Calculated properties

Within DFT-r2SCAN, CaF2 (space group Pnma) is found to have a bulk modulus of 88 GPa. In the lab, it shows a bulk modulus of 74 GPa (α-PbCl2 type, high-pressure phase, zero-pressure value from equation of state, bulk material). tetragonal Nb8Mo (space group I4/mmm) was studied in DFT-r2SCAN, where its bulk modulus equals 184 GPa. Within DFT-r2SCAN, monoclinic Ru7Ga3 (space group C2/m) is found to have a bulk modulus of 254 GPa. Within DFT-PBEsol, monoclinic Li2MgZrSeS3 (space group Pm) is found to have a bulk modulus of 54 GPa. Within PET-MAD-S 1.6 (machine-learned potential), LaCu3Al2 (space group P6/mmm) is found to have a bulk modulus of 95 GPa. Within PET-OMat-S (machine-learned potential), rhombohedral Zr2IrCo (space group R-3m) is found to have a bulk modulus of 166 GPa. tetragonal NbO2 (niobium(IV) oxide) (space group I41/amd) was studied in DFT-r2SCAN, where its bulk modulus equals 201 GPa. As measured, NbO2 (distorted rutile (alpha), I41/a) has a bulk modulus of 230 GPa (powder, equation of state from x-ray diffraction). Within DFT (LDA), cubic Mg2Pd (space group Fm-3m) is found to have a bulk modulus of 65 GPa. KBaBi (space group F-43m) was studied in DFT-HSE06, where its bulk modulus equals 18 GPa. La6MoO12 (space group R-3) was studied in PET-OMat-S (machine-learned potential), where its bulk modulus equals 120 GPa. USb2 (space group Pnma) was studied in DFT-PBEsol, where its bulk modulus equals 79 GPa. Experiment gives USb2 (tetragonal anti-Cu2Sb type, P4/nmm) a bulk modulus of 68.7 GPa (300 K, powder X-ray diffraction in diamond anvil cell). MgSbTe2Br (space group C2/m) was studied in PET-OMAD-S (machine-learned potential), where its bulk modulus equals 22 GPa. Within PET-OMat-S (machine-learned potential), orthorhombic Ta4ReWMnFe (space group Pmm2) is found to have a bulk modulus of 237 GPa. Within MACE-MPA-0 (machine-learned potential), rhombohedral LuOF (lutetium oxide fluoride) (space group R-3m) (in the DyOF lattice) is found to have a bulk modulus of 88 GPa. Within MACE-MPA-0 (machine-learned potential), cubic TiPdPb (space group F-43m) is found to have a bulk modulus of 86 GPa. Within DFT-PBEsol, monoclinic In3S4 (space group C2/m) is found to have a bulk modulus of 54 GPa.